DFT results

## rhombohedral CaN2Zr (R-3m), under 4.5 GPa pressure
r2SCAN meta-GGA results
change in volume: -2.415 %

## tetragonal AgAl6La (P4/mmm), with the lattice vectors of SrAgAl6
HSE06 hybrid DFT results
calculated band gap: 0.00 eV

## hexagonal CInMo2 (P-6m2)
mBEEF results
energy of formation: 0.14 eV per atom

## PNO (P-4)
r2SCAN meta-GGA results
remark: without LO-TO splitting
top optical phonon: 1299 cm⁻¹

## tetragonal GaNbO4 (I-4), uniaxially strained by +1% along [110]
HSE06 hybrid DFT results
volume: 24.8 Å³ per atom
experimental value: unstrained GaNbO4 (C2): volume = 12.59 Å³/atom (diffraction)

## BaScSi (P4/nmm)
DFT (PBEsol) results
energy of formation: -0.52 eV per atom

## Cs4AuCuAs2 (C2/m), at 2 GPa
PET-OMat-S (machine-learned potential) results
volume: 33.3 Å³ per atom

## trigonal Cd3HgSe2Te2 (P3m1)
HSE06 hybrid DFT results
energy of formation: -0.56 eV per atom

## TaTiCN (R3m)
DFT-LDA results
density of states within about 0.2 eV of the Fermi level: 0.339 states/eV per atom
mean Fermi velocity: 6.518 10⁵ m/s

## Ba2Pt2RhAuB4 (C222)
r2SCAN meta-GGA results
density: 9.313 g/cm³
mean distance to the nearest neighbour: 2.378 Å
lattice constant a: 5.484 Å
lattice constant b: 11.95 Å
lattice constant c: 5.486 Å
mean distance from the Pt site to its 4 nearest neighbours: 2.194 Å

## tetragonal AgCrNi2 (P4/mmm), under 5 GPa pressure
HSE06 hybrid DFT results
density of states within about 0.2 eV of the Fermi level: 0.515 states/eV per atom
mean Fermi velocity: 4.376 10⁵ m/s

## trigonal Ba4Ga3Si5 (P3m1)
HSE06 hybrid DFT results
density of states within about 0.4 eV of the Fermi level: 0.327 states/eV per atom
highest zone-centre vibration of the computed cell: 396.2 cm⁻¹
energy of mixing from BaSi2 and BaGa2 in the P-3m1 structure: -33.38 meV/atom